Calculated properties

Within rev-vdW-DF2, a silver dopant on an indium site (Ag_In) (site 2 of 3) in In8 La2 Rh1 in P4/mmm, tetragonal (6.25% Ag doping) (remark: doubtful: the average over energy may be far from the value at the Fermi level itself, and can even change the other way) is found to have a density of states N(E) averaged over approximately EF ± 0.4 eV of 0.430 states/eV per atom.
Within HISS, a neutral Zn-on-As antisite in Pt5ZnAs in P4/mmm (28-atom cell) is found to have a density of states N(E) averaged over approximately EF ± 0.4 eV of 0.434 states/eV per atom.
Co1 Cu1 P2 Sr2 in P-6m2, hexagonal was studied in r²SCAN (remark: doubtful), where its maximum local spin moment equals 1.313 Bohr magnetons.
Hf3MnN in Cmcm was studied in PBEsol+DMFT, where its calculated band gap Eg equals 0.00 eV.
Within GGA-PBEsol, the (010) face of Al2 Ga1 N3 in Cc, monoclinic (14.1 Å thick) is found to have an electron affinity (EA) of 3.39 eV.
Sc substituting for Cd in CdP2 in Pna21 (1 in 16) was studied in HSE, where its calculated largest eigenvalue gap in the neighborhood of the Fermi level equals 1.112 eV, its calculated energy gap between occupied and unoccupied states equals 0.779 eV, its net magnetic moment of the simulation cell (spin only) equals 1 Bohr magnetons and its maximum local spin moment equals 0.449 Bohr magnetons. As measured, undoped CdP2 (P43212) has a band gap of 2.02 eV (single crystal, 293 K).
A 2D slab of Ga1 In1 Se3 in P2_1/m, monoclinic (1L) was studied in HSE06+D3(BJ) (remark: doubtful), where its IP equals 6.35 eV.
The (101) face of Ca1 In2 Pd4 in I4/mcm, tetragonal (11.6 Å thick) was studied in r²SCAN, where its density of states N(E) averaged over approximately EF ± 0.2 eV equals 0.431 states/eV per atom.
Within HSE, Bi substituting for Si in Cu2ZnSiSe4 in Pmn21 (1 in 4) is found to have a calculated largest eigenvalue gap in the neighborhood of the Fermi level of 1.150 eV, a calculated energy gap between occupied and unoccupied states of 0.369 eV, a net magnetic moment of the simulation cell (spin only) of 1 Bohr magnetons and a maximum local spin moment of 0.139 Bohr magnetons. As measured, undoped Cu2ZnSiSe4 (wurtz-stannite, Pmn21) has a band gap of 2.2 eV (300 K, indirect).
Co3 Fe4 Mn2 Ni3 in Pm, monoclinic was studied in GGA-PBEsol (remark: doubtful), where its density of states N(E) averaged over approximately EF ± 0.4 eV equals 1.317 states/eV per atom, its spin polarization near the Fermi level equals 10.23 % and its maximum local spin moment equals 2.405 Bohr magnetons.
The (110) face of Mo1 N3 Ta2 in Pmc2_1, orthorhombic (8.2 Å thick) was studied in WC, where its density of states N(E) averaged over approximately EF ± 0.2 eV equals 0.387 states/eV per atom.
WMo2Cr in P4mm was studied in PET-OMat-S (machine-learned potential) (remark: without LO-TO splitting), where its highest-frequency Γ mode without LO–TO splitting equals 284 cm-1.
Within HSE, a neutral copper vacancy (V_Cu) (9-fold site) in Cu2 Y1 Zn1 in Pnma, orthorhombic (vs. pure elements, 32 atoms/cell) (remark: doubtful: it includes the strain energy of another functional's geometry) is found to have a formation enthalpy of 0.61 eV.
Ta substituting for Ti in Hf2Nb2TiC5 in R3m (1 in 4) was studied in MACE-MPA-0 (machine-learned potential), where its substitution energy E_sub equals 0.02 eV.
Within PBEsol+DMFT, Cl4 Mn1 Rb2 in I4/mmm, tetragonal is found to have a maximum long-time d-shell magnetic moment in the paramagnetic phase of 4.861 Bohr magnetons and an instantaneous d-shell moment (maximum over sites) of 4.875 Bohr magnetons.
The (11-20) face of Co2 Mo1 Rh1 in P3m1, trigonal (6.6 Å thick) was studied in r²SCAN, where its average nearest-neighbour interatomic distance equals 2.460 Å, its extent of the slab's atomic coordinates along the surface normal equals 5.329 Å and its shortest interatomic contact equals 2.332 Å.
A film, in (100) orientation, of As2 Hf1 Ni1 (≈10-Å-thick layer with the outermost As substituted by P, indices in the ordered crystal's lattice basis) was studied in GGA-PBEsol, where its density of states N(E) averaged over approximately EF ± 0.2 eV equals 0.752 states/eV per atom.
Within HSE, a manganese dopant on a cobalt site (Mn_Co) in Co1 Ir7 in Fm-3m, cubic (on 1 of 4 sublattice sites) (remark: doubtful) is found to have a net magnetic moment of the simulation cell (spin only) of 14.02 Bohr magnetons.
Au2 Ba3 Ge4 in C2/m, monoclinic was studied in r²SCAN, where its a equals 12.57 Å, its unit-cell parameter b equals 4.444 Å, its unit-cell edge length c equals 9.135 Å, its crystal density equals 7.164 g/cc, its average nearest-neighbour interatomic distance equals 2.873 Å and its β angle of the conventional unit cell equals 95.11 °.
The (101) surface of Hf2Ge in I4/mcm (6.1 Å film) was studied in MS-B86bl, where its density of states N(E) averaged over approximately EF ± 0.2 eV equals 0.897 states/eV per atom.
Within r²SCAN, the (001) face of Mn5 Nb6 Ru1 in Immm, orthorhombic (6.5 Å thick) (remark: doubtful) is found to have a work function Φ of 4.36 eV.
Within HSE, the (11-20) face of Mo2 N4 Ti1 V1 in P3m1, trigonal (5.6 Å thick) (remark: doubtful: it includes the strain energy of another functional's geometry) is found to have a surface energy per unit area of 2.48 J/m².
A titanium dopant on a phosphorus site (Ti_P) in Ba1 Mn1 P2 S8 in P-3, trigonal (on 1 of 6 sublattice sites) was studied in SOGGA (remark: doubtful: the moment doesn't fit the electron count, so bands are partly filled on this k-mesh), where its net magnetic moment of the simulation cell (spin only) equals 8.293 Bohr magnetons and its maximum local spin moment equals 2.816 Bohr magnetons.
B substituting for Ge in ZrGeO4 in I41/a (1 in 8) was studied in GGA-PBEsol, where its net magnetic moment of the simulation cell (spin only) equals 1 Bohr magnetons and its maximum local spin moment equals 0.148 Bohr magnetons.